{"formula": "Pb3Sn3Si2", "sg": "P3m1", "xc": "SevenNet-l3i5 (machine-learned potential)", "shear modulus (Hill average) [GPa]": 8.78, "Young's modulus (Hill average) [GPa]": 24.55, "elastic constant C11 [GPa]": 50.56, "elastic constant C12 [GPa]": 33.34, "elastic constant C13 [GPa]": 33.35, "elastic constant C33 [GPa]": 63.25}
{"formula": "HfZr3Si8", "sg": "Amm2", "xc": "PET-OMAD-S (machine-learned potential)", "shear modulus (Hill average) [GPa]": 93.24, "Young's modulus (Hill average) [GPa]": 224.9, "Poisson's ratio (Hill average)": 0.206, "longitudinal speed of sound in a polycrystal [km/s]": 6.601, "transverse speed of sound in a polycrystal [km/s]": 4.016, "elastic Debye temperature [K]": 522.0}
{"formula": "Ta3SiGe4", "sg": "P-43m", "xc": "PET-MAD-S 1.6 (machine-learned potential)", "shear modulus (Hill average) [GPa]": 2.01, "Young's modulus (Hill average) [GPa]": 5.98, "elastic constant C11 [GPa]": 83.81, "elastic constant C12 [GPa]": 79.31, "elastic constant C44 [GPa]": 1.86}
{"formula": "Cd2Zr", "sg": "P63/mmc", "xc": "SevenNet-l3i5 (machine-learned potential)", "shear modulus (Hill average) [GPa]": 20.69, "Young's modulus (Hill average) [GPa]": 57.79, "elastic constant C11 [GPa]": 118.3, "elastic constant C12 [GPa]": 72.57, "elastic constant C13 [GPa]": 80.48, "elastic constant C33 [GPa]": 136.6}
{"formula": "Ga3NAs2", "sg": "Imm2", "xc": "PET-MAD-S 1.6 (machine-learned potential)", "shear modulus (Hill average) [GPa]": 53.35, "Young's modulus (Hill average) [GPa]": 133.0}
{"formula": "Sr6GeN2S", "sg": "P4/mmm", "xc": "PET-MAD-S 1.6 (machine-learned potential)", "shear modulus (Hill average) [GPa]": 27.76, "Young's modulus (Hill average) [GPa]": 70.10, "elastic constant C11 [GPa]": 97.15, "elastic constant C12 [GPa]": 28.71, "elastic constant C13 [GPa]": 23.42, "elastic constant C33 [GPa]": 98.11}
{"formula": "SnAlMn6", "sg": "P-6m2", "xc": "PET-OMat-S (machine-learned potential)", "remark": "not the ground state", "shear modulus (Hill average) [GPa]": 55.64, "Young's modulus (Hill average) [GPa]": 139.0, "elastic constant C11 [GPa]": 167.1, "elastic constant C12 [GPa]": 61.34, "elastic constant C13 [GPa]": 45.98, "elastic constant C33 [GPa]": 190.2}
{"formula": "Tl3ClBr2", "sg": "P-6m2", "xc": "PET-MAD-S 1.6 (machine-learned potential)", "shear modulus (Hill average) [GPa]": 7.01, "Young's modulus (Hill average) [GPa]": 18.72, "elastic constant C11 [GPa]": 23.09, "elastic constant C12 [GPa]": 14.76, "elastic constant C13 [GPa]": 15.73, "elastic constant C33 [GPa]": 34.26}
{"formula": "Mn", "sg": "Fm-3m", "xc": "PET-OMat-S (machine-learned potential)", "shear modulus (Hill average) [GPa]": 60.38, "Young's modulus (Hill average) [GPa]": 142.9, "elastic constant C11 [GPa]": 96.46, "elastic constant C12 [GPa]": 64.67, "elastic constant C44 [GPa]": 134.4, "measured": "Mn (I-43m): shear modulus 80 GPa; Mn (α, I-43m): Young's modulus 198 GPa (polycrystal, 298 K, annealed)"}
{"formula": "magnesium oxide (MgO)", "sg": "Fm-3m", "xc": "MACE-MPA-0 (machine-learned potential)", "shear modulus (Hill average) [GPa]": 114.3, "Young's modulus (Hill average) [GPa]": 272.7, "elastic constant C11 [GPa]": 265.5, "elastic constant C12 [GPa]": 88.88, "elastic constant C44 [GPa]": 135.9, "Poisson's ratio (Hill average)": 0.192, "measured": "shear modulus 128 GPa, Young's modulus 332 GPa (polycrystal), C11 293 GPa (cubic, single crystal, 298 K), C12 92 GPa (cubic, single crystal, 298 K), C44 155.8 GPa (single crystal, 300 K), Poisson's ratio 0.18 (295 K, Voigt-Reuss-Hill average of measured elastic constants)"}
{"formula": "RuAsN", "sg": "Pmn21", "xc": "PET-OMat-S (machine-learned potential)", "shear modulus (Hill average) [GPa]": 135.1, "Young's modulus (Hill average) [GPa]": 332.9, "Poisson's ratio (Hill average)": 0.232, "longitudinal speed of sound in a polycrystal [km/s]": 6.853, "transverse speed of sound in a polycrystal [km/s]": 4.048, "elastic Debye temperature [K]": 571.5}
{"formula": "PdPtSi2", "sg": "P21/m", "xc": "SevenNet-l3i5 (machine-learned potential)", "shear modulus (Hill average) [GPa]": 34.16, "Young's modulus (Hill average) [GPa]": 95.09}
{"formula": "indium monotelluride (InTe)", "sg": "C2/m", "xc": "LDA", "shear modulus (Hill average) [GPa]": 18.44, "Young's modulus (Hill average) [GPa]": 47.71, "Poisson's ratio (Hill average)": 0.294}
{"formula": "Sn2SrPbO6", "sg": "P4/mmm", "xc": "LDA", "shear modulus (Hill average) [GPa]": 96.35, "Young's modulus (Hill average) [GPa]": 244.3, "elastic constant C11 [GPa]": 329.2, "elastic constant C12 [GPa]": 98.34, "elastic constant C13 [GPa]": 98.05}
{"formula": "Zr2SrBaO6", "sg": "P4/mmm", "xc": "r2SCAN", "shear modulus (Hill average) [GPa]": 98.29, "Young's modulus (Hill average) [GPa]": 246.0, "elastic constant C11 [GPa]": 331.2, "elastic constant C12 [GPa]": 83.05, "elastic constant C13 [GPa]": 81.20}
{"formula": "SnSiO4", "sg": "F-43m", "xc": "SevenNet-0+D3(BJ) (machine-learned potential)", "shear modulus (Hill average) [GPa]": 23.31, "Young's modulus (Hill average) [GPa]": 65.06, "elastic constant C11 [GPa]": 120.0, "elastic constant C12 [GPa]": 95.81, "elastic constant C44 [GPa]": 36.14, "Poisson's ratio (Hill average)": 0.396}
{"formula": "KCs4F5", "sg": "C2/m", "xc": "PBEsol", "shear modulus (Hill average) [GPa]": 13.70, "Young's modulus (Hill average) [GPa]": 36.10, "Poisson's ratio (Hill average)": 0.318, "longitudinal speed of sound in a polycrystal [km/s]": 3.327, "transverse speed of sound in a polycrystal [km/s]": 1.719}
{"formula": "PNbAs2I2", "sg": "Imm2", "xc": "PET-OMAD-S (machine-learned potential)", "shear modulus (Hill average) [GPa]": 14.62, "Young's modulus (Hill average) [GPa]": 35.37}
{"formula": "scandium nitride (ScN)", "sg": "P63/mmc", "xc": "WC", "remark": "doubtful", "shear modulus (Hill average) [GPa]": 130.9, "Young's modulus (Hill average) [GPa]": 322.3, "Poisson's ratio (Hill average)": 0.231, "longitudinal speed of sound in a polycrystal [km/s]": 9.376, "transverse speed of sound in a polycrystal [km/s]": 5.546, "elastic Debye temperature [K]": 810.3, "measured": "ScN (Fm-3m): Debye temperature 721 K"}
{"formula": "LuScO3", "sg": "R-3c", "xc": "MACE-MPA-0 (machine-learned potential)", "shear modulus (Hill average) [GPa]": 57.46, "Young's modulus (Hill average) [GPa]": 151.1, "elastic constant C11 [GPa]": 280.0, "elastic constant C12 [GPa]": 174.7, "elastic constant C13 [GPa]": 74.40, "elastic constant C33 [GPa]": 142.8}
{"formula": "Al4PAs3", "sg": "Amm2", "xc": "SevenNet-l3i5 (machine-learned potential)", "shear modulus (Hill average) [GPa]": 32.78, "Young's modulus (Hill average) [GPa]": 85.34}
{"formula": "baddeleyite-type hafnium oxide", "xc": "PBEsol", "shear modulus (Hill average) [GPa]": 104.8, "Young's modulus (Hill average) [GPa]": 268.1, "measured": "shear modulus 109.2 GPa (powder, sonic resonance at room temperature), Young's modulus 240 GPa (monoclinic, 298 K)"}
{"formula": "Na3F2Cl", "sg": "C2/m", "xc": "PBEsol", "shear modulus (Hill average) [GPa]": 14.89, "Young's modulus (Hill average) [GPa]": 39.01, "highest zone-centre vibration of the computed cell [cm⁻¹]": 273.5, "energy relative to the Immm order [meV/atom]": -7.650, "Poisson's ratio (Hill average)": 0.310, "longitudinal speed of sound in a polycrystal [km/s]": 4.634}
{"formula": "TiSiC2", "sg": "P-4m2", "xc": "SevenNet-0 (machine-learned potential)", "shear modulus (Hill average) [GPa]": 61.45, "Young's modulus (Hill average) [GPa]": 166.4, "elastic constant C11 [GPa]": 320.4, "elastic constant C12 [GPa]": 119.6, "elastic constant C13 [GPa]": 160.2, "elastic constant C33 [GPa]": 212.4}